Within DFT-LDA, hexagonal AlV3 [P6_3/mmc, #194] (remark: doubtful: the average over energy may be far from the value at the Fermi level itself, and can even change the other way) is found to have a density of states within about 0.2 eV of the Fermi energy of 1.504 states/eV per atom.

hexagonal HfCsCl3 [P6_3/mmc, #194] was studied in r2SCAN meta-GGA, where its cell volume per atom equals 28.5 Å³ per atom.

trigonal TiWSi2C4 [P3m1, #156] (ordering with P3m1 symmetry, 10% of pairs unlike) was studied in PET-OMAD-S (machine-learned potential), where its formation energy from the elements equals 0.04 eV per atom.

rhombohedral AgMg2O6I [R3, #146] (ordering with R3 symmetry, 88% of pairs unlike) was studied in SevenNet-0 (machine-learned potential), where its formation energy from the elements equals -1.30 eV per atom.

cubic PbSc4Te3 [Pm-3m, #221] was studied in r2SCAN meta-GGA, where its cell volume per atom equals 25.8 Å³ per atom.

cubic Ag7Cu [Fm-3m, #225] was studied in vdW-DF3-opt1, where its calculated band gap equals 0.00 eV.

Within GFN1-xTB (tight binding), monoclinic AuCuAgI2Br2 [C2, #5] (remark: doubtful: it relaxed to a cell whose proportions differ from the given one's by over 8%) is found to have a cell volume per atom of 31.9 Å³ per atom.

hexagonal ScTe [P6_3/mmc, #194] ((0001) in-plane biaxial strain of -1%) was studied in DFT-LDA, where its cell volume per atom equals 23.4 Å³ per atom. When unstrained ScTe (P63/mmc) is measured, the volume is 24.71 Å³/atom (293 K, diffraction).

Within r2SCAN meta-GGA, CaAgTeF [P4/nmm] (+1% uniaxial strain along [001], other dimensions held) (remark: doubtful) is found to have a hole effective mass (harmonic mean over directions) of 0.497 m0.

Within r²SCAN+rVV10, TiPtGe [P-43m] (remark: doubtful: it includes the strain energy of another functional's geometry) is found to have a formation energy from the elements of -0.63 eV per atom.

Within DFT (PBEsol), Ba3LaAg4 [R-3m] is found to have a cell volume per atom of 30.2 Å³ per atom.

Within OFR2, AlGa [R-3m] (-1.5% biaxial strain in the (0001) plane) (remark: doubtful: the k-mesh, or the interpolation on it, may be too coarse) is found to have a strain energy per atom of 4.818 meV/atom and a mean in-plane normal stress in the tension-positive convention of -2.409 GPa.